Computed values

Calculations on the (100) surface of NiCu2Al (I-4m2) (3.6 Å film) with r2SCAN+rVV10 yield a theoretical band gap E<sub>g</sub> of 0.00 eV.

With GW (G0W0@r2SCAN), we obtain for triclinic LiInI<sub>4</sub>O<sub>12</sub> (P-1) a theoretical band gap E<sub>g</sub> of 5.28 eV. In experiments on it, the band gap is 4.27 eV (optical diffuse reflectance).

With DFT-HSE06, we obtain for the (11-20) face of trigonal SrAlSiH (P3m1) (film thickness 12.6 Å) a theoretical band gap E<sub>g</sub> of 1.14 eV. In the lab, bulk SrAlSiH (P3m1) shows an optical gap of 0.63 eV (at an unstated temperature, by optical absorption).

With DFT-PBEsol, we obtain for a thin (0001)-oriented layer of intermetallic TaNi<sub>3</sub> (around 13 angstroms thick, outermost nickel swapped out for copper) a theoretical band gap E<sub>g</sub> of 0.00 eV.

Calculations on tetragonal praseodymium manganese germanide PrMnGe (P4/nmm) with HSE12 yield a theoretical band gap E<sub>g</sub> of 0.00 eV.

With DFT-HSE06, we obtain for InAl3P2Sb2 (C2) a theoretical band gap E<sub>g</sub> of 1.77 eV.

With DFT-PBEsol, we obtain for a (110) film of LaPtAs (about 7 Å thick (on the ordered crystal's own axes)) (remark: doubtful: the gap is so narrow that the bands may be crossed or inverted) a theoretical band gap E<sub>g</sub> of 0.03 eV.

Calculations on the (100) face of tetragonal intermetallic RhNi<sub>3</sub> (I4/mmm) (film thickness 7.1 Å) with DFT-HSE06 yield a theoretical band gap E<sub>g</sub> of 0.00 eV.

With DFT-HSE06, we obtain for the (010) face of monoclinic cesium aluminum antimonide Cs<sub>6</sub>AlSb<sub>3</sub> (P2<sub>1</sub>/m) (film thickness 6.4 Å) a theoretical band gap E<sub>g</sub> of 0.60 eV.

With DFT-PBEsol, we obtain for the (110) surface of Y2NiZn (Fm-3m) (7.3 Å film) a theoretical band gap E<sub>g</sub> of 0.00 eV.

With TASK, we obtain for SrPb2O2Br2 (P-1) a theoretical band gap E<sub>g</sub> of 3.81 eV.

With r2SCAN+SOC, we obtain for the (100) face of tetragonal intermetallic HfTaNb (I4mm) (film thickness 6.7 Å) a theoretical band gap E<sub>g</sub> of 0.00 eV.